Simulation summary

Task: estimate the r2SCAN meta-GGA result for orthorhombic GaB3N2Sb2 (space group Pmm2).
Answer: density of states within about 0.2 eV of the Fermi level 0.089 states/eV per atom

Q: What does PBEsol+D3(BJ) give for Ga5Al3N8 (space group P3m1) (+1% uniaxial strain along [1-100])?
A: The computed smallest direct gap is 2.474 eV.

Q: What does rVV10 give for tetragonal Ni11Ge2Te4 (space group P4mm) (-1% biaxial strain in the (001) plane)?
A: The lattice constant a is 3.721 Å, the lattice constant c is 19.45 Å, the density is 8.021 g/cm³, the mean distance to the nearest neighbour is 2.533 Å, the shortest distance from Te to its first shell of neighbours is 2.525 Å and the longest distance from Te to its first shell of neighbours is 2.636 Å.

Q: What does DFT-LDA give for tetragonal Fe6Ga2C (space group P4/mmm) (-3.6% biaxial strain in the (100) plane, other dimensions held)?
A: The magnetic moment is 1.0 μB per atom.

Task: estimate the GFN1-xTB (tight binding) result for tetragonal SnSi6C7 (space group I-4m2) (-2% biaxial strain in the (001) plane).
Answer: computed band gap 1.7 eV

Q: What does GGA-PBE give for CsCl-type ScRu?
A: The volume is 17 Å³ per atom.
In experiments on ScRu (Pm-3m), the volume is 16.43 Å³/atom (diffraction).

Task: estimate the HSE06@PBE result for TaNbO5 (space group Pmn21).
Answer: computed band gap 3.9 eV

Task: estimate the GGA-PBE result for orthorhombic ZnSnPAs (space group Pmm2).
Answer: volume 25 Å³ per atom

Q: What does HSE03 give for a two-dimensional crystal of iron(III) chloride?
A: The ionization energy is 8.6 eV.

Q: What does GGA-PBEsol give for CdZn7S6Te2 (space group P3m1) (+1% biaxial strain in the (11-20) plane)?
A: The energy relative to the unstrained cell is 1.444 meV/atom and the mean in-plane stress, positive in tension is 1.135 GPa.

Q: What does EAM (force field) give for Fe7Ni (space group C2/m) (+1% biaxial strain in the (001) plane)?
A: The volume is 12 Å³ per atom.

Task: estimate the MACE-MPA-0 (machine-learned potential) result for ZB indium(III) phosphide.
Answer: shear modulus (Hill average) 28.54 GPa, Young's modulus (Hill average) 75.22 GPa, elastic constant C11 92.91 GPa, elastic constant C12 56.73 GPa, elastic constant C44 38.74 GPa and Poisson's ratio (Hill average) 0.318
When InP (F-43m) is measured, the shear modulus is 34.3 GPa (isotropic average of measured elastic constants), the Young's modulus is 95 GPa (polycrystal), the C11 is 101 GPa, the C12 is 56.1 GPa, the C44 is 46 GPa (cubic ZnS structure) and the Poisson's ratio is 0.369 (zincblende, single crystal, 300 K, stress and transverse strain within {111} plane, from measured elastic constants, ultrasonic wave velocities).

Task: estimate the MACE-MPA-0+D3(BJ) (machine-learned potential) result for monoclinic TlCu7O4 (space group P2/m).
Answer: bulk modulus 72 GPa

Task: estimate the r2SCAN meta-GGA result for a two-dimensional crystal of SnCdSe2.
Answer: lattice constant a 4.027 Å, lattice constant b 11.19 Å, mean distance to the nearest neighbour 2.629 Å, height between the outermost atoms 3.375 Å, shortest distance from Se to its first shell of neighbours 2.603 Å and longest distance from Se to its first shell of neighbours 2.833 Å

Q: What does GGA-PBEsol give for layered perovskite rubidium tetrafluoromanganate(II)?
A: The volume is 17 Å³ per atom.

Task: estimate the GGA-PBEsol result for trigonal CSi3 (space group P3m1) (+1.8% shear strain between [0001] and [1-100]).
Answer: mean distance to the nearest neighbour 2.019 Å, shortest distance from C to its first shell of neighbours 1.914 Å and longest distance from C to its first shell of neighbours 2.016 Å